Simulation summary

Pt2CuAl5 (Pm, no. 6), (010) plane strained biaxially by -1.5%
functional: r²SCAN
longest Cu bond length in the first coordination shell: 3.109 Å
out-of-plane strain normal to (010): 3.000 %

LaPd2Sb2 (P4/nmm, no. 129), (100) plane strained biaxially by -0.5%
functional: MACE-MPA-0 (machine-learned potential)
atomic volume: 23 Å³/atom

ordered AlP0.5Sb0.5 (P-4m2, no. 115)
functional: GGA-PBE
lowest q = 0 optical phonon frequency ν_opt (minus sign if imaginary): 97.73 1/cm

Mg2Zn3O5 (Cm), -0.5% biaxial strain in the (001) plane
functional: GGA-PBE
strain energy: 0.315 meV per atom
mean in-plane stress σ∥ (positive = tensile): -0.717 GPa

ZrGe3O8 (C222), -3% biaxial strain in the (100) plane, other dimensions held
functional: GGA-PBE
reciprocal of the direction-averaged inverse hole effective mass: 2.509 mₑ
strain energy: 23.89 meV per atom
mean in-plane stress σ∥ (positive = tensile): -11.17 GPa

ordered Na0.5Li0.5AlSe2 (C222_1, no. 20)
functional: r²SCAN
atomic volume: 26 Å³/atom

CuTaO3 (Cmcm, no. 63)
functional: HSE
theoretical minimum direct band gap: 3.053 eV
experiment: CuTaO3 (R-3c): band gap 2.23 eV (powder, diffuse reflectance)

PtSSe, sheet
functional: r²SCAN
in-plane ⟨Y2D⟩: 80.74 N/m

YSc6InN8 (C2/m)
functional: GGA-PBE
atomic volume: 12 Å³/atom

Ba2SnTiO6 (Fm-3m), at 3 GPa
functional: HSE
theoretical minimum direct band gap: 4.813 eV

ilmenite-type MgSnO3 (R-3, no. 148)
functional: r²SCAN
C33: 247.1 GPa
C44: 76.54 GPa
Poisson's ratio (Voigt–Reuss–Hill average): 0.275
longitudinal wave speed cL in a polycrystal: 6.970 km/s
S-wave velocity of the polycrystalline material: 3.882 km/s
Debye temperature derived from elastic moduli: 573.8 K

ZnWO4, sheet, +2% biaxial strain in its plane
functional: LDA
conduction band minimum below the vacuum level: 4.6 eV

MgZnO2 (P-4m2), -1.5% biaxial strain in the (001) plane
functional: r²SCAN
static dielectric constant ε0: 7

Mg3CdZn4O8 (Pm)
functional: GGA-PBE
heat of formation: -1.8 eV atom⁻¹

BaPbO3 (Imma)
functional: MACE-MPA-0 (machine-learned potential)
atomic volume: 16 Å³/atom
experiment: volume 15.44 Å³/atom (diffraction)

Al2NP (R3m, no. 160), (0001) plane strained biaxially by +0.75%
functional: GGA-PBE
lowest q = 0 optical phonon frequency ν_opt (minus sign if imaginary): 152.0 1/cm